Computed values

| Formula | Space group | System | measured | Method | Volume [Å³ per atom] |
|---|---|---|---|---|---|
| Pd2CuAl | Fm-3m, No. 225 | - | - | r2SCAN | 13.6 |
| Sn15SiO32 | Fmmm, No. 69 | - | - | r2SCANh | 11.7 |
| V5Si4 | Pnma, No. 62 | - | - | r2SCAN | 13.2 |
| CoSn2 | C2/m | - | CoSn2 (I4/mcm): volume = 18.42 Å³/atom (diffraction) | r2SCAN | 21.5 |
| Lu2NiIn2Sn4 | Cmmm, No. 65 | - | - | PBEsol | 22.6 |
| ZrMnGe2 | Pbam, No. 55 | non-spin-polarized | - | r2SCAN | 15.4 |
| IrCuGa2 | Cmme, No. 67 | - | - | r2SCAN | 13.6 |
| NaTlBi | Pnma, No. 62 | - | - | r2SCAN+rVV10 | 29.5 |
| Rb2Au12Sn7 | P-6, No. 174 | - | - | r2SCAN | 22.9 |
| Cu5Ge2Se7 | C2, No. 5 | - | - | r2SCAN | 21.3 |
| SrLaGa3 | Cmcm, No. 63 | - | - | r2SCAN+rVV10 | 26.3 |
| Ag2GaBS4 | I-4, No. 82 | - | - | r2SCANh | 18.7 |
| RaPtSi3 | I4mm, No. 107 | - | - | r2SCAN | 20.8 |
| KNbS2 | P63/mmc, No. 194 | - | volume = 19.65 Å³/atom (diffraction) | r2SCANh | 20.0 |
| Rh18Zn11B8 | P4/mbm, No. 127 | - | volume = 12.14 Å³/atom (diffraction) | r2SCAN | 12.1 |
| Cr3B4 | Immm, No. 71 | - | volume = 8.20 Å³/atom (diffraction) | r2SCAN | 8.2 |